1. zinc-blende CdSe, ε<sub>biax</sub> = +2.4% in the (111) plane: DFT-PBEsol a 6.145 Å, density ρ 5.485 g/cc, average nearest-neighbour interatomic distance 2.645 Å, smallest first-neighbour distance of cadmium 2.645 Å, maximum first-shell bond length around cadmium 2.667 Å, strain component in the direction normal to (111) -2.137 % [observed: unstrained CdSe (zincblende, F-43m): a = 6.08 Å (300 K), density 5.655 g/cm³ (300 K)]
2. C (Fd-3m), +1.6% biaxial strain in the (001) plane: DFT-PBE computed minimum direct band gap 5.191 eV [observed: unstrained C (diamond, Fd-3m): smallest direct gap 7.3 eV (298 K)]
3. fcc Ag, (001) biaxial strain, ε<sub>∥</sub> = +1.5%, ε<sub>⊥</sub> = 0: WC average electron speed at the Fermi level 13.99 10⁵ m/s, free-carrier plasma energy averaged over all directions 9.089 eV, basal-plane Drude plasma energy ħω_p 9.091 eV, ω<sub>p</sub> ∥ c 9.086 eV, ρ × λ (directional average) 8.476 10⁻¹⁶ Ω m², ab-plane ρ × λ 8.460 10⁻¹⁶ Ω m² [observed: unstrained Ag (Fm-3m): plasma energy 9.12 eV (Drude model), plasma energy 8.81 eV, plasma energy 9.1 eV (Drude, interband term separate)]
4. InGaN<sub>2</sub> (P3m1): DFT-PBEsol atomic volume 13.4 Å³ per atom
5. YCu (Pm-3m): DFT-PBEsol compression modulus 79 GPa [observed: bulk modulus 70.1 GPa (single crystal, from measured single-crystal elastic constants)]
6. rock-salt ScN, ε<sub>biax</sub> = +2.25% in the (001) plane: WC lowest ω<sub>opt</sub>(Γ) (< 0 if imaginary) 221.0 cm^-1
7. PtCuAl<sub>2</sub> (P4/mmm): DFT-PBEsol lowest ω<sub>opt</sub>(Γ) (< 0 if imaginary) 95.38 cm^-1
8. Li3As (P63/mmc), +3% uniaxial strain along [0001]: DFT-PBEsol computed energy band gap 0.55 eV
9. GaB3P4 (P-43m): DFT-PBE (remark: doubtful: it includes the strain energy of another functional's geometry) E<sub>mix</sub> (ref. BP and GaP, both F-43m) 219.6 meV per atom
10. RuNiSi<sub>2</sub> (P4/mmm): DFT-PBEsol elastic tensor component C<sub>13</sub> 181.6 GPa, elastic tensor component C<sub>33</sub> 357.5 GPa, elastic tensor component C<sub>44</sub> 86.87 GPa, VRH Poisson's ratio 0.347, longitudinal sound velocity v<sub>l</sub> (polycrystalline) 6.703 km s⁻¹, transverse sound velocity v<sub>t</sub> of the polycrystalline aggregate 3.241 km s⁻¹
11. AlBNAs (R3m): PET-OMat-S (machine-learned potential) (remark: without LO-TO splitting) top zone-centre optical mode 833 cm^-1
12. In<sub>2</sub>GaP<sub>2</sub>As (I-4m2): PET-OMat-S (machine-learned potential) mean κ<sub>lat</sub> (T = 300 K) 18.72 W m⁻¹ K⁻¹, lattice thermal conductivity perpendicular to the c axis at 300 K 21.14 W m⁻¹ K⁻¹, orientation-averaged phonon thermal conductivity at 300 K for isotopically pure material 18.89 W m⁻¹ K⁻¹